We ran r²SCAN on BaCa2(O2)3 (P-1, No. 2) and found that its density is 4.21 g/cm³, its energy above competing phases is 50 meV/atom and its cohesive energy is 4.67 eV/atom. We ran r2SCAN+U on Cs2Li2CoO4 (P-1, No. 2) and found that its energy of formation is -1.61 eV/atom. We ran r²SCAN on Co3GeSi5 (P-3m1, No. 164) and found that its volume is 12.8 Å³/atom. When chalcopyrite LiAlTe2 is calculated with r2SCAN+rVV10, the density is 4.05 g/cm³, the energy above competing phases is -56 meV/atom and the cohesive energy is 3.42 eV/atom. We ran r2SCANh on KSn2I4Br (Cmcm, No. 63) and found that its energy of formation is -0.86 eV/atom. When Sm3RhTe2 (C2/m, No. 12) is calculated with r²SCAN, the shear modulus is 28 GPa and the Young's modulus is 74 GPa. We ran r2SCANh on Ca7AgZn8O16 (Pm) and found that its energy of formation is -2.18 eV/atom. Measurements on TeO3 (R-3c) find a volume of 11.35 Å³/atom (diffraction). When TeO3 (Pnma, No. 62) is calculated with r²SCAN, the volume is 11.7 Å³/atom. As measured, NaNbO3 (orthorhombic perovskite, Pbcm) has a formation enthalpy of -1299 kJ/mol (powder, 298 K, oxide melt solution calorimetry with thermochemical cycle). When NaNbO3 (Pcca, No. 54) is calculated with r²SCAN, the energy of formation is -2.66 eV/atom. We ran r²SCAN on Hf15WO32 (P1) and found that its bulk modulus is 215 GPa. When Cs2CaCdCl6 (Fm-3m, No. 225) is calculated with r2SCAN+rVV10, the density is 3.54 g/cm³, the energy above competing phases is 0 meV/atom and the cohesive energy is 3.57 eV/atom. We ran r²SCAN on Ru3ZnAl5 (Fdd2, No. 43) and found that its bulk modulus is 180 GPa.